First-principles data

G0W0@PBE predicts that RbAuI₃ (C2/m) (based on the r²SCAN-rVV10 crystal structure) has a theoretical band-gap energy of 0.9 eV. Measurements on RbAuI3 (C2/m) find a band gap of 1.11 eV (distorted double perovskite, monoclinic, powder absorption spectroscopy).
PBE+D3 gives KLuW2O8 (C2/c) a longitudinal sound velocity of 4.28 km/s, a transverse elastic wave velocity of 2.05 km/s and a Debye temperature TD of 284 K. As measured, it has a Debye temperature of 303 K (calorimetric, T^3 term of the low-temperature heat capacity).
vdW-DF2 predicts that PrFe4P12 (Im-3) has a V/N of 16 Å^3/atom. In the lab, it shows a volume of 14.03 Å³/atom (diffraction).
MS2 predicts that cubic perovskite KNiF₃ (remark: in its own antiferromagnetic order) has a magnetization M of 0.0 μB per atom.
GGA-PBE gives spinel CdCr2Se4 (Fd-3m) a C33 of 89.1 GPa, a C44 of 32.8 GPa and a C66 of 32.8 GPa.
an optimally tuned hybrid with spin-orbit coupling predicts that CsSc(SeO3)2 (Pnma) (on the r2SCAN structure) has a theoretical smallest direct gap of 7.09 eV. When it is measured, the optical gap is 5.2 eV (298 K, UV-vis diffuse reflectance).
rev-vdW-DF2 predicts that MnWO₄ (P2/c) has a G (polycrystalline average) of 58.8 GPa, an effective isotropic Young modulus Y of 154 GPa, a Poisson's ratio (polycrystalline average) of 0.306, a C11 of 189 GPa, a C12 of 88.0 GPa and a C13 of 102 GPa.
GGA-PBE predicts that PbB4O7 (Pmn21) has a formation energy per atom of -2.2 eV atom⁻¹. Experiment gives it a formation enthalpy of -2858 kJ/mol (298 K).
LAK gives olivine-type Cd₂GeO₄ (Pnma) an a-axis lattice constant of 11.317 Å, a lattice parameter b of 6.680 Å and a c of 5.269 Å. As measured, it has a = 11.12, b = 6.57, c = 5.19 Å (diffraction, on the paper's own axes).
r²SCAN0 predicts that Li₂SO₄·H₂O (P2₁) has a formation energy per atom of -1.8 eV atom⁻¹. Measurements on Li2SO4·H2O (P21) find a formation enthalpy of -1736 kJ/mol for Li2SO4(H2O) (298.15 K).
optB86b-vdW predicts that LuCo₃B₂ (P6/mmm) has a V/N of 10 Å^3/atom. As measured, LuCo3B2 (P6/mmm) has a volume of 10.77 Å³/atom (diffraction).
revTPSS gives B3 AlAs a formation energy per atom of -0.5 eV atom⁻¹. Experiment gives it a formation enthalpy of -27.8 kcal/mol, or -0.603 eV/atom (298 K).
HSEsol gives NaCl-type SrS a highest Γ-point phonon frequency including LO-TO splitting of 293 cm^-1 and a zone-center LO phonon frequency of 293 cm^-1. In experiments on SrS (Fm-3m), the zone-centre LO phonon is 282 cm⁻¹.
HSEsol predicts that In₂Te₃ (Imm2) has a theoretical band-gap energy of 0.9 eV. Experiment gives In2Te3 (F-43m) a band gap of 1.0 eV (298 K).
HSE06+D3 predicts that tetragonal BiOBr (P4/nmm) has a theoretical smallest direct gap of 3.30 eV. Experimentally, it has a smallest direct gap of 3.0 eV (293 K, optical absorption).
HSE predicts that FeSi-type OsSi (P213) has a theoretical smallest direct gap of 1.19 eV. When it is measured, the band gap is 0.34 eV (cubic FeSi type, 300 K).